## gold vanadium telluride (Au3VTe4) [No. 215]
HSE06 with spin-orbit coupling results
calculated Eg: 0.81 eV

## Mg3NiSbTe2 [No. 160], (11-20) facet
r²SCAN results
remark: on (11−20), next to Ni
dissociation barrier of adsorbed H2 (r2SCAN): 0.04 eV
r2SCAN transition-state energy for H2 dissociation: -0.45 eV

## Cs6Li6Sc47In37Te96 [No. 164]
r²SCAN+rVV10 results
average volume per atom: 30.5 Å^3/atom

## silver tungsten sulfide (Ag4WS5) [No. 82]
HSE results
calculated direct band gap: 1.31 eV
calculated SOC-corrected band gap: 1.02 eV

## NdB3N4 [No. 190], (10-11) facet
r²SCAN results
surface formation energy: 1.68 J/m²

## Ba16Cu7ThHfTe7O48 [No. 38]
r²SCAN+U results
formation enthalpy: -2.28 eV per atom

## titanium tungsten boride (TiWB2) [No. 38]
r²SCAN results
average volume per atom: 10.2 Å^3/atom

## h-BN-type ZnO [P63/mmc]
HSE results
average volume per atom: 11.4 Å^3/atom
measured: ZnO (P63mc): volume = 11.90 Å³/atom (293 K, diffraction)

## PtGeTe [No. 198]
r²SCAN+rVV10 results
density: 10.65 g/cm3
E_compound − E_competing phases: 24 meV/atom
cohesive energy Ec: 4.71 eV per atom

## AcBiO2Te [I4mm]
G0W0 with spin-orbit coupling results
calculated Eg: 1.01 eV

## Ba8Ti6O19(O2) [No. 129]
r²SCAN+U+rVV10 results
Wulff-shape surface energy Σγ_hkl A_hkl/ΣA_hkl: 0.82 J/m²
proportion of the equilibrium particle surface occupied by the dominant facet type: 55 %
degree of flatness of the equilibrium particle shape: 2.3
elongation of the equilibrium crystal habit: 1
sphericity of the equilibrium crystal shape: 0.79
5 nm particle formation energy: -3.196 eV per atom

## lanthanum palladium iodide (La4Pd2I3) [No. 164]
r²SCAN+rVV10 results
surface energy γ of the lowest-energy face in its most stable termination: 0.11 J/m²
work function Φ for the most stable facet and termination: 4.42 eV

## Nd5AgCdBi intermetallic [No. 69]
GGA-PBEsol results
remark: 4f moments left out
magnetic moment: 0.00 Bohr magnetons per atom

## kesterite Ag2ZnGeS4 [No. 82]
r²SCAN results
magnetic moment: 0.00 Bohr magnetons per atom

## Na6Ba2SrTe6 [P-3m1]
r²SCAN+rVV10 results
shear modulus G: 15 GPa
Young's modulus (Y): 38 GPa

## P28S5 [No. 7]
r²SCAN+rVV10 results
magnetic moment: 0.00 Bohr magnetons per atom

## hafnium titanium carbide (Hf5TiC6) [No. 12], dilute O impurity
r²SCAN results
solution energy of O on the C site: -5.52 eV
E_sol(O_C) at the solubility limit: -0.23 eV
volume change per O atom substituting for C: -0.4 Å3

## SnP2O6F2 [P-3], (0001) surface
r²SCAN results
ionisation energy: 8.97 eV

## NaLa2Th2Os [P-3m1]
GGA-PBEsol results
formation enthalpy: 0.07 eV per atom

## ZnGaPS [No. 25]
HSE results
calculated Eg: 2.54 eV

## In2(CN2)3 [No. 167]
r²SCAN+rVV10 results
average volume per atom: 13.9 Å^3/atom

## promethium boride (PmB4) [No. 127], (221) facet
r²SCAN results
Ead of N using r²SCAN: -1.54 eV

## samarium protactinium oxide (SmPaO4) [No. 166]
r²SCAN results
average volume per atom: 13.4 Å^3/atom

## Co8Ge7B [No. 6]
a learned potential, on a structure that the potential relaxed and DFT didn't results
V_MLIP (MLIP-relaxed geometry, not DFT-relaxed): 12.55 Å^3/atom
formation energy from a machine-learning potential on its own relaxed structure without DFT relaxation: -0.137 eV per atom
MLP-predicted formation energy with respect to competing phases for a structure relaxed by the MLP only, without DFT: 105 meV/atom

## InTeI [No. 14]
r²SCAN+rVV10 results
magnetic moment: 0.00 Bohr magnetons per atom

## bismuthinite (Bi2S3)
r²SCAN results
calculated direct band gap: 1.72 eV
measured: Bi2S3 (Pnma): smallest direct gap = 1.7 eV (electrodeposited film)

## Li8HfO6 [P63cm]
r²SCAN results
average volume per atom: 9.9 Å^3/atom

## Cu21W11Se4S40 [P1]
r²SCAN results
bulk modulus B0: 21 GPa

## zinc tungsten nitride (Zn3WN4) [No. 121]
HSE results
formation enthalpy: -0.28 eV per atom

## Ba2WRe2O12 [C2/c]
r²SCAN results
remark: with most of the surface rearranged
Wulff-shape surface energy Σγ_hkl A_hkl/ΣA_hkl: 0.29 J/m²
proportion of the equilibrium particle surface occupied by the dominant facet type: 39 %
degree of flatness of the equilibrium particle shape: 1.23
elongation of the equilibrium crystal habit: 1
sphericity of the equilibrium crystal shape: 0.90
5 nm particle formation energy: -2.371 eV per atom

## gold tantalum nitride (Au2Ta4N3) [No. 194], rich: N
GGA-PBEsol results
surface energy γ of the lowest-energy face in its most stable termination at the nitrogen-rich limit: 0.81 J/m²
N-rich-limit work function ϕ of the energetically favoured termination of the easiest-to-form face: 5.08 eV

## Zn2Pd2W3MoS16 [No. 35], gap: G0W0, wavelength: 589, thickness: 500
r²SCAN+rVV10 with independent particles and G0W0's gap results
variation of the optical absorption onset with polarisation: 0.29 eV
α at λ = 589 nm: 0.00 per μm
theoretical maximum solar cell efficiency for a film 500 nm thick: 6.2 %
electronic contribution to the relative permittivity at the independent-particle level: 5.75